SnNbS4 [P3m1] was studied in PBE+D3(BJ), where its N(E) within ~0.2 eV of EF equals 0.376 states/eV per atom.
Within Tersoff (force field), SiGe [R-3m] (-0.5% biaxial strain in the (11-20) plane) is found to have a volume of 21.1 A^3/atom.
Within optB86b-vdW, SnSi3O8 [P-4] (on the lattice of GeSi3O8) is found to have a theoretical band gap of 3.92 eV.
H2 K1 Na1 S2 [Pm, monoclinic] (under biaxial strain of -1.5% in the (001) plane, other dimensions fixed) was studied in DFT (PBE) (remark: without LO-TO splitting), where its highest-frequency Γ mode without LO–TO splitting equals 2570 cm^-1.
Cu1 O2 Sn1 [P4mm, tetragonal] was studied in PBE+D3(BJ), where its N(E) within ~0.2 eV of EF equals 0.440 states/eV per atom and its average Fermi velocity equals 3.327 10⁵ m/s.
Bi1 O6 Pb2 Ta1 [Amm2, orthorhombic] was studied in DFT (PBE), where its softest optical mode frequency at q = 0 (negative if unstable) equals 37.57 cm^-1.
15R-ZnS [R3m] (-3% biaxial strain in the (0001) plane) was studied in Stillinger-Weber (force field), where its elastic strain energy equals 17.40 meV/atom and its average in-plane stress (tensile positive) equals -5.816 GPa.
Within MACE-MPA-0 (machine-learned potential), Ca1 O6 Pb1 Sn2 [I-42m, tetragonal] is found to have an enthalpy of formation of -1.94 eV atom⁻¹.
Br1 Cs3 I2 [C2/m, monoclinic] (+1% (010) biaxial strain) was studied in DFT (PBEsol), where its volume equals 44.0 A^3/atom.
A sheet of I2 S1 Sb2 Se1 (biaxial in-plane strain ε = -1.5%) was studied in PBEsol+D3(BJ), where its CBM depth below vacuum equals 4.16 eV.
O4 Ti1 V1 [P-42_1m, tetragonal] (uniaxial strain ε = +3% along [110]) was studied in DFT (PBEsol), where its ⟨ε⊥⟩ equals -0.292 %.
Within DFT (r2SCAN), trigonal Te [P3121] (-2% biaxial strain in the (0001) plane) is found to have a volume of 35.4 A^3/atom. Experiment gives unstrained Te (P3121) a volume of 33.99 Å³/atom (diffraction).
As3 Ga4 P1 [Pm, monoclinic] (pressurized to 0.5 GPa) was studied in HSE06@PBE, where its theoretical minimum direct band gap equals 1.525 eV. When As3 Ga4 P1 (alloy, F-43m) is measured, the band gap is 1.72 eV (film, photoluminescence).
A sheet of Co1 Ni1 O4 was studied in rVV10+U, where its largest on-site spin moment equals 1.186 Bohr magnetons.
Within AM05, perovskite mercury titanate [R-3c, rhombohedral] is found to have an electron effective mass m* of 0.42 mₑ.
Within hybrid DFT (HSE06), Al1 S8 V4 [F-43m, cubic] is found to have a largest on-site spin moment of 1.432 Bohr magnetons.
Within GFN1-xTB (tight binding), GeSi4C5 [Cm] (+3% biaxial strain in the (100) plane) is found to have a volume of 11.8 A^3/atom.
Within DFT (PBEsol), Al4 As2 P1 Sb1 [Aem2, orthorhombic] is found to have a volume of 23.7 A^3/atom.
PdCo5 [P-6m2] (+1.2% biaxial strain in the (11-20) plane) was studied in DFT (PBE), where its cell length a equals 2.587 Å, its unit-cell edge length c equals 12.45 Å, its calculated density equals 9.328 g/cm^3, its mean NN distance equals 2.477 Å, its shortest Pd–neighbor distance in the first coordination shell equals 2.546 Å and its distance from palladium to the furthest atom in its first coordination sphere equals 2.702 Å.
Within DFT (PBEsol), InAlPAs [R3m] (+3% biaxial strain in the (0001) plane, other dimensions held) (remark: without LO-TO splitting) is found to have a highest-frequency Γ mode without LO–TO splitting of 343 cm^-1.
Within DFT (PBEsol), Hf1 O8 Sn3 [I-42m, tetragonal] (fixed HfZr3O8 cell) is found to have a mean NN distance of 2.027 Å and a mean Sn-site bond distance (CN = 4) of 2.029 Å.
Within DFT (PBE), C6 Cr2 Ta3 W1 [P3, trigonal] is found to have a volume of 11.1 A^3/atom.
Mo3 Nb3 W1 [R3m, rhombohedral] (+3% (0001) biaxial strain) was studied in DFT (PBEsol), where its volume equals 17.3 A^3/atom.
Within DFT (r2SCAN), As2 Mg1 O6 [P4_2/mnm, tetragonal] (remark: doubtful: it includes the strain energy of another functional's geometry) is found to have an enthalpy of formation of -1.71 eV atom⁻¹.
Within DFT (PBE), Cr1 F6 K2 Mg1 [I4/mmm, tetragonal] (pressurized to 5 GPa) is found to have a volume of 13.3 A^3/atom.
cubic perovskite calcium titanium trioxide was studied in hybrid DFT (HSE06), where its theoretical minimum direct band gap equals 3.717 eV. Measurements on CaTiO3 (orthorhombic perovskite, Pnma) find a smallest direct gap of 3.5 eV (Gamma-Gamma, approximate).
In2PAs [P3m1] was studied in GFN1-xTB (tight binding), where its volume equals 27.2 A^3/atom.
Nb2CB [R-3m] (on the lattice of Mo2CB) was studied in DFT (r2SCAN), where its theoretical band gap equals 0.00 eV.
A sheet of GST-124 (GeSb2Te4) was studied in DFT (PBEsol), where its CBM depth below vacuum equals 4.14 eV.
Cd2 Hg1 Se3 [P3m1, trigonal] was studied in DFT (LDA), where its enthalpy of formation equals -0.38 eV atom⁻¹.
Al1 La2 O6 Sc1 [P4/mmm, tetragonal] was studied in DFT (PBEsol) (remark: doubtful), where its orientationally averaged effective hole mass (harmonic average) equals 0.752 mₑ.
zeta-dimanganese nitride (uniaxial strain ε = -1.2% along [001]) was studied in DFT (PBE), where its magnetization M equals 1.34 μB per atom.